DFT results

Q: What does HSE06@PBE give for SnGe2O6 (space group C222)?
A: The theoretical band gap E_g is 4.14 eV.

Q: What does PBE+D3(BJ) give for LaLuAl2O6 (space group R32) (+3% biaxial strain in the (0001) plane, other dimensions held)?
A: The theoretical band gap E_g is 4.65 eV.

Q: What does HSE06 give for titanium(II) chloride (space group P-3m1) (at 0.5 GPa)?
A: The theoretical band gap E_g is 0.00 eV.

Q: What does GW (G₀W₀@PBE) give for Al2 Ga1 Sb3 (space group P3m1)?
A: The theoretical band gap E_g is 1.00 eV.

Q: What does GGA-PBEsol give for Cu1 Ga1 In1 O4 (space group R3m)?
A: The theoretical band gap E_g is 0.00 eV.

Q: What does HSE06 give for WVS4 (space group Cmmm)?
A: The theoretical band gap E_g is 0.00 eV.

Task: estimate the rVV10 result for S1 Se1 Zr1 (space group P3m1).
Answer: theoretical band gap E_g 0.59 eV
As measured, S1 Se1 Zr1 (alloy, P-3m1) has a band gap of 1.32 eV (optical absorption).

Q: What does LDA give for Ga2 In6 S3 Se5 (space group Pm) (-1.6% biaxial strain in the (001) plane)?
A: The theoretical band gap E_g is 0.80 eV.